1. CaPdSb2O6 (R3): MACE-MPA-0 (machine-learned potential) K0 47 GPa
2. Li12Bi3Sb (lithium bismuth antimonide) (No. 221): LDA formation energy from the elements -0.64 eV per atom
3. TaNi intermetallic (No. 123): RPA@r2SCAN formation energy from the elements -0.12 eV per atom
4. TaP (tantalum phosphide) (No. 109), uniaxially strained by -2.4% along [001]: HISS+SOC volume 15.3 Å^3/atom
5. α-Sn: r²SCAN volume 35.4 Å^3/atom [experimental value: volume = 34.19 Å³/atom (diffraction)]
6. Rh2Ni2Mg3In intermetallic (No. 69): HSE06 (remark: without LO-TO splitting) highest-frequency Γ mode without LO–TO splitting 336 cm^-1
7. Sr2CuGe (strontium copper germanide) (No. 160): SevenNet-0 (machine-learned potential) volume 34.7 Å^3/atom
8. AgSnGaF6 (silver tin gallium fluoride) (No. 149): LDA calculated minimum vertical band gap 2.309 eV